Calculated properties

compound, symmetry, case, measured, method, result
SnSi2CGe2, No. 8, "(010) slab, thickness t = 5.5 Å", -, DFT (LDA), calculated bandgap energy 0.0 eV
Zn5SeTe4, No. 44, "(100) slab, thickness t = 8.5 Å", -, PBE+D3, EA 3.0 eV
Pd, Fm-3m, -, volume = 14.71 Å³/atom (diffraction), SCAN, V/N 15 Å^3/atom
Pd2Ni3, Immm, "(001) surface, 13.5 Å film", -, DFT-PBEsol, density of electronic states g(E) within roughly 0.2 eV on either side of the Fermi level 1.792 states/eV per atom; spin polarisation of the electronic states near the Fermi level -79.98 %; maximum site-projected spin moment 0.806 Bohr magnetons
NaFeO2, No. 12, -, "NaFeO2 (β, Pna21): ordered moment = 4.2 μB (for Fe, 290 K)", DFT-r2SCAN, maximum site-projected spin moment 4.023 Bohr magnetons
LaAlO3, No. 63, "Zn incorporated on the Al sublattice (site 2 of 2), 1-in-6 replacement", -, DFT-r2SCAN, unit cell dimension a 12.38 Å; lattice parameter b 7.053 Å; lattice constant c 10.19 Å; avg. dopant–NN distance (4 neighbors) 1.905 Å; per-atom volume change ΔV/V_0 0.410 %
Mn2SeTe, No. 8, -, -, HSE03, maximum site-projected spin moment 4.377 Bohr magnetons
trigonal Te, No. 152, -, band gap = 0.34 eV (bulk), HSEsol, calculated minimum direct energy gap 0.586 eV